Experiment gives ZnCO3 (R-3c) a volume of 9.39 Å³/atom (diffraction). PBEsol, at 300 K with vibrations, on the crystal relaxed again in that gives smithsonite (zinc carbonate) (R-3c, #167) an atomic volume of 9.5 A^3/atom.
Experimentally, Bi2O3 (P21/c) has a band gap of 2.8 eV (approximate). HSEsol predicts that alpha-Bi2O3 (P21/c) has a computed energy band gap of 3.35 eV.
PBE0 gives iridium diselenide (IrSe2) (Pnma, #62) (structure from r2SCAN relaxation) a computed minimum vertical gap between the valence and conduction bands of 1.65 eV.
Measurements on Zr2Ga (I4/mcm) find a formation enthalpy of -160 kJ/mol (give or take 0.022, by direct synthesis calorimetry). DFT-r2SCAN predicts that Zr2Ga (I4/mcm, #140) has a heat of formation of -0.53 eV per atom.
optB88-vdW gives Th3P4-type hafnium(IV) nitride a c33 of 419 GPa, a c44 of 118 GPa and a c66 of 118 GPa.
When ZnS (F-43m) is measured, the cohesive energy is 609 kJ/mol (zinc blende). DFT-r2SCAN predicts that zinc-blende ZnS (F-43m) has an atomization energy per atom of 3.19 eV per atom.
Experiment gives LuFe2 (Fd-3m) a saturation moment per atom of 0.99 μB (C15). OFR2 predicts that cubic Laves phase LuFe2 has a net magnetic moment μ of 1.01 μB per atom.
In the lab, AuGa2 (Fm-3m) shows a volume of 18.57 Å³/atom (diffraction). BEEF-vdW gives AuGa2 (Fm-3m) an atomic volume of 21.1 A^3/atom.